| compound | space group | case | experiment | method | result |
|---|---|---|---|---|---|
| SrNi₂As₂ | I4/mmm, #139 | on the lattice of SrCr2As2 | - | PBEsol | density of states within about 0.2 eV of the Fermi level 0.884 states/eV per atom |
| HfZrN₂ | P4/mmm, #123 | -0.8% biaxial strain in the (001) plane | - | r²SCAN | density of states within about 0.2 eV of the Fermi level 0.302 states/eV per atom; mean Fermi velocity 10.31 10⁵ m/s; energy relative to the unstrained cell 3.239 meV/atom; mean in-plane stress, positive in tension -5.436 GPa |
| TiNbCSi | R3m | - | - | PBEsol | density of states within about 0.2 eV of the Fermi level 0.588 states/eV per atom; mean Fermi velocity 4.270 10⁵ m/s |
| L10 TiGa | P4/mmm, #123 | - | - | WC | density of states within about 0.2 eV of the Fermi level 0.715 states/eV per atom; mean Fermi velocity 4.154 10⁵ m/s; shear modulus (Hill average) 72.80 GPa; Young's modulus (Hill average) 182.6 GPa; elastic constant C11 209.8 GPa; elastic constant C12 66.37 GPa |
| NbWS₂Te₂ | P3m1, #156 | +1% uniaxial strain along [1-100] | - | PBE+D3(BJ) | density of states within about 0.2 eV of the Fermi level 0.640 states/eV per atom; energy relative to the unstrained cell 0.933 meV/atom; uniaxial stress, positive in tension 1.419 GPa |
| Ti₂CdPb | Pmmm, #47 | +0.75% biaxial strain in the (001) plane | - | r2SCAN+rVV10 | density of states within about 0.2 eV of the Fermi level 0.708 states/eV per atom; mean Fermi velocity 3.494 10⁵ m/s; energy relative to the unstrained cell 1.194 meV/atom; mean in-plane stress, positive in tension 1.448 GPa |
| CuBiSe₂ | P3m1, #156 | - | - | PBE+D3(BJ) | density of states within about 0.2 eV of the Fermi level 0.401 states/eV per atom; mean Fermi velocity 4.007 10⁵ m/s |
| RuB₄ | Pnnm, #58 | at 8 GPa | - | PBE | density of states within about 0.2 eV of the Fermi level 0.247 states/eV per atom |
| Fe₂CoNi | P4/mmm, #123 | - | - | LAK | density of states within about 0.2 eV of the Fermi level 0.885 states/eV per atom; mean Fermi velocity 3.363 10⁵ m/s; spin polarisation near the Fermi level -70.80 %; largest spin moment on one atom 3.032 μB |
| half-Heusler MgAuSn | - | at 3 GPa | - | PBEsol | density of states within about 0.2 eV of the Fermi level 0.330 states/eV per atom; mean Fermi velocity 10.36 10⁵ m/s |
| Co | Fm-3m | - | Co (cubic close-packed (fcc), nanocrystalline, Fm-3m): ordered moment 1.8 μB (film, 21.6 nm, for Co, 300 K, SQUID magnetometry) | PBE | density of states within about 0.2 eV of the Fermi level 1.142 states/eV per atom; mean Fermi velocity 3.792 10⁵ m/s; spin polarisation near the Fermi level -73.60 %; largest spin moment on one atom 1.686 μB |
| RuPd4AlI2 | - | sheet, +1% biaxial strain in its plane | - | PBEsol | density of states within about 0.2 eV of the Fermi level 0.906 states/eV per atom; energy relative to the unstrained cell 1.794 meV/atom; mean in-plane stress, positive in tension 1.192 N/m |